DFT results

crystal; space group; system; theory; remark; calculated smallest direct gap [eV]; observed
BiOF; R-3m, #166; -3.6% isotropic strain within the (0001) plane; HSE06@PBE; -; 4.395; unstrained BiOF (P4/nmm): band gap 3.6 eV (direct)
AgKBr2; P4/mmm, #123; -; HSE06@PBE; -; 1.853; -
ordered Mg0.5Zn0.5O; P4/mmm, #123; -2.25% biaxial strain parallel to (100), zero out-of-plane strain; GW (G₀W₀@PBE); -; 4.598; Mg0.5Zn0.5O (alloy, P63mc): band gap 4.5 eV (film)
YGaAl2N4; Cm, #8; same cell size and shape as InGaAl2N4; AM05; -; 3.020; -
GeSi2N4; R3m, #160; -1.2% uniaxial deformation along [1-100]; HSE06@PBE; -; 3.801; -
ScYO3; P3m1, #156; -; revPBE; -; 3.966; -
InGaSeTe; R3m, #160; +1.2% isotropic strain within the (0001) plane; RPBE+D3; -; 0.245; -
BaSe3; P-421m, #113; +1.5% uniaxial deformation along [100]; PBEsol; -; 0.948; unstrained BaSe3 (P-421m): smallest direct gap 1.7 eV (powder, optical absorption edge)
Cs2PdI6; I4/mmm, #139; +1% biaxial strain parallel to (001), zero out-of-plane strain; HSE06@PBE; -; 1.306; -
InGa3TeSe3; P3m1, #156; -; r²SCAN+D3(BJ)-ATM; -; 0.817; -
ordered In0.5Ga1.5O3; Cm, #8; -1% uniaxial deformation along [100]; HSE06@PBE; -; 3.346; In0.5Ga1.5O3 (alloy, monoclinic beta-Ga2O3 type (dominant), C2/m): band gap 4.55 eV (film)
Zr2SiGeO8; Pmmm, #47; -; HSE06@PBE; -; 3.295; -
Cd3ZnS3Se; P3m1; -; HSE06@PBE; -; 1.972; -
Be3ZnO4; I-42m, #121; +1.5% biaxial strain parallel to (001), zero out-of-plane strain; PBE0@PBE; -; 6.880; -
ordered Cd0.25Zn0.75S; P3m1, #156; -; WC; -; 1.308; Cd0.25Zn0.75S (alloy, P63mc): band gap 3.2 eV (film, optical absorption)
ordered Si0.5Ge0.25Sn0.25; P-4m2, #115; -1% uniaxial deformation along [001]; SCAN; -; 0.479; -
ordered Sn0.25Si0.75O2; C2/m, #12; +1.5% shear, axes [100] and [010]; HSE06@PBE; -; 5.015; -
SnGeSb4Te8; P2/m, #10; -1.5% uniaxial deformation along [100]; HSE06@PBE; doubtful: the step to a band edge, which was taken from another method's bands, may not hold here; 0.422; -
GaBNAs; P-6m2; -; PBEsol+D3(BJ); doubtful: it relaxed to a cell whose proportions differ from the given one's by over 8%; 0.304; -
Mo4S3Se2Te3; Pm; +1% biaxial strain in the (001) plane; PBE+D3(BJ); -; 0.926; -
Ga4PAs3; P3m1; -; PBEsol; -; 0.633; Ga4PAs3 (alloy, F-43m): band gap 1.72 eV (film, photoluminescence)
Cu2PbO2; C2/c; -2.25% biaxial strain in the (001) plane, other dimensions held; revPBE+D3(BJ); -; 0.578; unstrained Cu2PbO2 (C2/c): band gap 1.7 eV (powder, optical measurement)
GeBi4Te7; P-3m1, #164; -; r2SCAN; -; 0.617; band gap 0.21 eV (powder, temperature dependence of resistivity in the intrinsic region)
LiH; Fm-3m; -; HSE06; doubtful: the k-points may have missed a band edge, or a crossing of bands; 3.993; -
ScInAlN3; I4mm, #107; -1% uniaxial deformation along [110]; PW91; -; 0.998; -
zinc blende AlP; F-43m, #216; -; PBE; -; 3.093; smallest direct gap 3.62 eV (zincblende, 300 K, excitonic gap, photoluminescence)
thorianite (ThO2); -; -; LDA; -; 4.470; band gap 5.4 eV (fluorite (cubic), single crystal, spectroscopic ellipsometry)
CsCl-type CsAu; -; -; PBE; -; 1.745; -
TlNaTiF6; F-43m, #216; same cell size and shape as KNaTiF6; PBE; -; 3.626; -
ordered In0.25Al0.75As; R3m, #160; -; PBE; -; 0.772; -
Ba2ZrTiO6; P4/mmm; -; PBE0; -; 4.512; -
Rb3TaO8; I-42m, #121; uniaxially strained by +2.4% along [100], zero transverse strain; PBEsol; -; 3.587; -